## SnOS (space group P4/nmm), on the lattice of MoOS
DFT-LDA results
DOS within ~0.2 eV of EF: 0.407 states/eV per atom

## rutile VO2 (space group P42/mnm), +2.4% biaxial strain in the (001) plane
DFT (PBEsol) results
cell volume per atom: 9.9 Å³ per atom
expt.: unstrained VO2 (P42/mnm): volume 9.77 Å³/atom (diffraction)

## TiTaGeSi3 (space group C222), -4.5% biaxial strain in the (010) plane
DFT-LDA results
computed energy gap: 0.00 eV

## AuMn (space group Pm-3m), on the lattice of AuZn
DFT (PBE) results
DOS within ~0.2 eV of EF: 0.536 states/eV per atom
avg. Fermi velocity vF: 6.930 10⁵ m/s
spin polarization near the Fermi level: -41.01 %
highest spin moment of any atom: 4.203 μ_B
expt.: unstrained AuMn (phase not stated): ordered moment 4.6 μB (for Mn, neutron diffraction)

## Sr2CeWS6 (space group P4/mmm), at 2 GPa
DFT (PBEsol) results
cell volume per atom: 23.8 Å³ per atom

## VWN2 (space group Imm2)
DFT-LDA results
DOS within ~0.2 eV of EF: 0.510 states/eV per atom
avg. Fermi velocity vF: 3.952 10⁵ m/s

## HgGa2As2 (space group Cmmm)
DFT-LDA results
remark: doubtful
DOS within ~0.2 eV of EF: 0.388 states/eV per atom

## ZnSiP2 (space group R3m)
rev-vdW-DF2 results
formation energy per atom: -0.20 eV per atom
expt.: ZnSiP2 (I-42d): formation enthalpy -123.9 kJ/mol

## YLuTa2O8 (space group C2), -2.4% biaxial strain in the (001) plane
r2SCAN meta-GGA results
longest Y bond length in the first coordination shell: 2.405 Å
ε⊥ (normal to the (001) plane): 2.156 %

## GaAl2AsSb2 (space group Imm2), at 1.5 GPa
DFT (PBEsol) results
cell volume per atom: 26.3 Å³ per atom

## CoAuSn8 (space group C222)
SevenNet-0 (machine-learned potential) results
arithmetic mean of the Voigt and Reuss shear moduli: 9.40 GPa
E_Hill: 26.58 GPa

## ScGe2SbS5 (space group P3m1)
DFT-LDA results
cell volume per atom: 20.4 Å³ per atom

## kyanite (Al2SiO5) (space group P-1), +3% uniaxial strain along [001]
DFT (PBE) results
electron effective mass: 0.40 m_e

## ordered In0.25Ga0.75N (space group Pm), -2% uniaxial strain along [010]
SCAN results
electron effective mass: 0.13 m_e

## MnTe (space group Fm-3m)
DFT (PBEsol) results
remark: not the ground state
calculated density: 6.961 g/cm3
average nearest-neighbor distance: 2.792 Å
a-axis length: 5.585 Å
mean distance d_avg of the 6 nearest atoms from the Mn site: 2.792 Å
expt.: MnTe (hexagonal, P63/mmc): density 6 g/cm³ (298 K)

## Ru2TaSn (space group Fm-3m)
DFT (PBE) results
DOS within ~0.2 eV of EF: 1.132 states/eV per atom
avg. Fermi velocity vF: 2.140 10⁵ m/s